Crystal  Space group  Case  Method  Remark  Result  experiment
ZrW2  P63/mmc  on the lattice of TiW2  PBEsol  -  DOS within ~0.4 eV of EF 0.564 states/eV per atom; GH 96.71 GPa; polycrystalline Young's modulus (Hill) 261.5 GPa; elastic stiffness constant C11 449.8 GPa; elastic stiffness constant C12 223.5 GPa; elastic stiffness constant C13 217.8 GPa  -
Ge5Si10C  P3m1, no. 156  -1% (0001) biaxial strain  GFN1-xTB (tight binding)  -  DOS within ~0.4 eV of EF 0.151 states/eV per atom; energy relative to the unstrained structure 2.491 meV per atom; average of the two in-plane principal stresses (tension taken as positive) -1.911 GPa  -
Ba2CuB2O6  R-3m  -  PBEsol  -  DOS within ~0.4 eV of EF 0.206 states/eV per atom; degree of spin polarisation around EF -84.77 %; maximum local spin moment 0.644 μB  -
VMo2PtTe8  P2/m, no. 10  -  mTASK  doubtful  DOS within ~0.4 eV of EF 0.442 states/eV per atom; degree of spin polarisation around EF 9.09 %; maximum local spin moment 2.232 μB  -
CrV2MoN4  P3m1, no. 156  P3m1 ordered phase, 9% dissimilar pairs  v2-sregTM  -  DOS within ~0.4 eV of EF 0.481 states/eV per atom  -
magnetite (ferroferric oxide)  Fd-3m, no. 227  +2% strain along the [110] axis, no transverse cell relaxation  MS-PBEl  -  DOS within ~0.4 eV of EF 0.320 states/eV per atom; degree of spin polarisation around EF -85.55 %; maximum local spin moment 3.789 μB  unstrained Fe3O4 (Fd-3m): ordered moment 4 μB (powder, for Fe, 298 K, A (tetrahedral) site, room temperature uncertain)
LaMnGe  Pmmn, no. 59  ↑↑ spin arrangement  LDA  -  DOS within ~0.4 eV of EF 0.987 states/eV per atom; degree of spin polarisation around EF -41.40 %; maximum local spin moment 1.822 μB  LaMnGe (P4/nmm): ordered moment 3.58 μB (for Mn, 2 K, neutron powder diffraction)
Au3Ge  Pmmn, no. 59  -  SCAN  -  DOS within ~0.4 eV of EF 0.263 states/eV per atom  -
RuCoNi2Si8  R-3m, no. 166  under 3 GPa pressure  r²SCAN+rVV10+SOC  -  DOS within ~0.4 eV of EF 0.240 states/eV per atom  -
La4Bi3Te  Fmmm, no. 69  -  r²SCAN+SOC  -  DOS within ~0.4 eV of EF 0.361 states/eV per atom  -
Mn8P2Sb5As  Cm  -  mBEEF  -  DOS within ~0.4 eV of EF 0.569 states/eV per atom; degree of spin polarisation around EF -18.75 %; maximum local spin moment 2.933 μB  -
BaCoBi2  Cmcm  spins ferromagnetic  vdW-DF-cx  -  DOS within ~0.4 eV of EF 0.906 states/eV per atom; degree of spin polarisation around EF -34.17 %; maximum local spin moment 0.685 μB  -
Ta2MoCo8Ni  P3m1, no. 156  -  r2SCAN  -  DOS within ~0.4 eV of EF 1.080 states/eV per atom; degree of spin polarisation around EF -23.76 %; maximum local spin moment 1.800 μB  -
IrMn  P4/mmm  +1.2% shear strain between [110] and [001]  BEEF-vdW  -  DOS within ~0.4 eV of EF 1.097 states/eV per atom; maximum local spin moment 2.580 μB; energy relative to the unstrained structure 1.117 meV per atom; shear stress component 2.201 GPa  -
Mo3VS8  P-6m2  at 4.5 GPa  rev-vdW-DF2+SOC  -  DOS within ~0.4 eV of EF 0.202 states/eV per atom; maximum local spin moment 0.403 μB; maximum magnitude of the site-projected orbital moment 0.004 μB  -
Ba4CuAgAu2O8  I4/mmm, no. 139  under 2.5 GPa pressure  vdW-DF  doubtful: the average over energy may be far from the value at the Fermi level itself, and can even change the other way  DOS within ~0.4 eV of EF 0.672 states/eV per atom  -
PtNi5Si6  Pmm2, no. 25  -  LDA  -  DOS within ~0.4 eV of EF 0.273 states/eV per atom  -
NbW5Mo6  Immm  -  r2SCAN  -  DOS within ~0.4 eV of EF 0.455 states/eV per atom  -
InGaSe2  Imma, no. 74  -  PBEsol  -  DOS within ~0.4 eV of EF 0.364 states/eV per atom; maximum zone-centre phonon frequency ω_max of the modelled cell 159.7 1/cm; ΔE vs. P4/mmm order -5.399 meV per atom  -
AlInBi4Se8  P2/m  -  r²SCAN-L  -  DOS within ~0.4 eV of EF 0.374 states/eV per atom  -
In2SbAs  P-6m2, no. 187  under 4 GPa pressure  PBEsol  -  DOS within ~0.4 eV of EF 0.422 states/eV per atom  -
Ni3Au4  I4/mmm, no. 139  ferromagnetic  r2SCAN  -  DOS within ~0.4 eV of EF 0.899 states/eV per atom; degree of spin polarisation around EF -24.81 %; maximum local spin moment 0.669 μB  -
Nb3VAu2  Pm, no. 6  -  LDA  -  DOS within ~0.4 eV of EF 0.741 states/eV per atom  -
TiNb3Co8Al4  Pm-3m, no. 221  -  PBEsol  -  DOS within ~0.4 eV of EF 0.549 states/eV per atom; degree of spin polarisation around EF 32.55 %; maximum local spin moment 0.891 μB  -
Ca4Au4AsPBi2  P3m1  on the lattice of Sr4Au4AsPBi2  r2SCAN  -  DOS within ~0.4 eV of EF 0.230 states/eV per atom  -
Cr2TaNbC4  Imma, no. 74  Imma ordered phase, 46% dissimilar pairs  r2SCAN  -  DOS within ~0.4 eV of EF 0.364 states/eV per atom; degree of spin polarisation around EF 25.93 %; maximum local spin moment 2.295 μB; ΔE vs. P2/m order 17.05 meV per atom  -
Hf3SnSe7Te  P3m1, no. 156  +2.4% (0001) biaxial strain  SG4  doubtful: the average over energy may be far from the value at the Fermi level itself, and can even change the other way  DOS within ~0.4 eV of EF 0.155 states/eV per atom  -
Hf3MoS5Te3  P3m1, no. 156  -  rev-vdW-DF2  -  DOS within ~0.4 eV of EF 0.424 states/eV per atom  -
PtNiGe2  Pm, no. 6  -  r2SCAN  -  DOS within ~0.4 eV of EF 0.301 states/eV per atom  -
CrPt2Cd  P4/mmm, no. 123  lattice parameters set to CrPt2Ag values  PBEsol  -  DOS within ~0.4 eV of EF 0.658 states/eV per atom; GH 94.04 GPa; polycrystalline Young's modulus (Hill) 247.7 GPa; maximum local spin moment 1.865 μB; νH 0.317; vL (polycrystal) 4.716 km/s  -
InB7P6As2  P3m1, no. 156  (0001) plane strained biaxially by +1.6%, remaining dimensions unchanged  rev-vdW-DF2  -  DOS within ~0.4 eV of EF 0.126 states/eV per atom; energy relative to the unstrained structure 7.242 meV per atom; average of the two in-plane principal stresses (tension taken as positive) 5.245 GPa  -
Mn6InGa3Al2  Cm, no. 8  -  MS0  -  DOS within ~0.4 eV of EF 0.432 states/eV per atom; degree of spin polarisation around EF -34.24 %; maximum local spin moment 2.708 μB  -